DFT results

| Formula | Space group | System | Theory | Remark | Result | observed |
|---|---|---|---|---|---|---|
| CdGeSe4Zn | I-4 | under uniaxial strain of +2.4% in the [100] direction, other dimensions fixed | HSE06 hybrid DFT | - | theoretical energy band gap 1.78 eV | - |
| Cr3Si | Fm-3m | on the lattice of Co3Si | r2SCAN meta-GGA | doubtful | N(E) within ~0.2 eV of E_F 0.381 states/eV per atom; Fermi-surface average of v_F 3.513 10⁵ m/s; spin polarization around the Fermi energy -85.24 %; maximum local spin moment 1.582 Bohr magnetons | - |
| ReB2-type B2Ru | P63/mmc | under uniaxial strain of +2% in the [0001] direction, other dimensions fixed | r²SCAN-L | - | E_strained − E_unstrained 8.382 meV/atom; axial stress under uniaxial loading (tensile positive) 15.13 GPa | - |
| InAlSb2 | R3m | +0.8% uniaxial strain along [11-20] | DFT (PBEsol) | - | minimum optical phonon frequency ω_min at the Γ point (imaginary modes negative) 28.40 cm^-1 | - |
| Pd2SrZn | R-3m | - | DFT (PBEsol) | - | ρ(300 K) 6.9 μΩ-cm | - |
| AlInO3 | P63/mmc | pressure: 3 GPa | HSE06 hybrid DFT | - | theoretical energy band gap 4.22 eV | - |
| Sc2SbS | P-6m2 | - | AM05+SOC | - | N(E) within ~0.2 eV of E_F 0.519 states/eV per atom; Fermi-surface average of v_F 3.818 10⁵ m/s | - |
| AsInS3Se | P1 | - | DFT (PBEsol) | doubtful | hole effective mass (harmonic mean over directions) 0.952 m_0 | - |
| Al2NP | Pmn21 | (001) biaxial strain, ε_∥ = +3%, ε_⊥ = 0 | vdW-DF2 | - | theoretical minimum direct band gap 0.468 eV | - |
| CaO6Ta2 | P4/mmm | at the lattice parameters of SrTa2O6 | HSE06 hybrid DFT | - | theoretical energy band gap 3.48 eV | unstrained CaO6Ta2 (phase not stated): band gap 4.0 eV |
| OSr | P4/nmm | - | DFT (PBEsol) | - | theoretical energy band gap 3.40 eV | OSr (phase not stated): band gap 5.7 eV (indirect, approximate) |
| Mo6PtSn | Pm-3 | - | r2SCAN meta-GGA | - | E_f -0.04 eV/atom | - |
| BrCd2Cl5Cs2 | Cm | at the lattice parameters of Cs2Pb2BrCl5 | GW (G0W0 from HSE06) | - | theoretical energy band gap 5.23 eV | - |
| CdMg2Te6Zn3 | P3m1 | - | r2SCAN meta-GGA | - | a-axis lattice constant 4.445 Å; cell parameter along the c axis 21.97 Å; D_calc 4.959 g/cm³; avg. NN distance r_NN 2.706 Å | - |
| BrC2N2Rb | C2/m | (001) biaxial strain, ε_∥ = -2.25%, ε_⊥ = 0 | DFT (PBEsol) | without LO-TO splitting | highest Γ-point phonon frequency 2143 cm^-1 | - |
| gamma-GeMg2O4 | - | pressure: 9 GPa | rigid-ion Morse (force field) | - | minimum optical phonon frequency ω_min at the Γ point (imaginary modes negative) 205.1 cm^-1 | - |
| Na2O4Te | I-42m | - | HSE06 hybrid DFT | - | theoretical energy band gap 4.67 eV | - |
| BaMg3C4N8 | R-3m | - | TM | - | electron effective mass m* 0.55 m_0 | - |
| BaLaTi2O5 | P4/mmm | - | MACE-MPA-0 (machine-learned potential) | - | compression modulus 152 GPa | - |
| As2Au3KNa2 | R-3m | - | HSE06 hybrid DFT | - | cell volume per atom 24.6 Å^3/atom | - |
| CaMo2O8Sr | I-4 | - | DFT (PBEsol) | - | compression modulus 76 GPa | - |
| AgCd2AlTe4 | I-42m | - | PET-MAD-S 1.6+D3(BJ) (machine-learned potential) | - | elastic tensor component C44 19.54 GPa; VRH Poisson's ratio 0.359; longitudinal acoustic velocity (polycrystalline average) 3.331 km s⁻¹; transverse wave speed c_T in a polycrystalline solid 1.560 km s⁻¹; θ_D^el 164.3 K | - |
| antifluorite Li2S | Fm-3m | - | DFT (PBEsol) | without LO-TO splitting | highest Γ-point phonon frequency 385 cm^-1 | highest zone-centre phonon 373 cm⁻¹ (powder, Raman spectroscopy) |
| BaS3Sn2 | C2/c | - | DFT (PBEsol) | - | static k value 13.4 | - |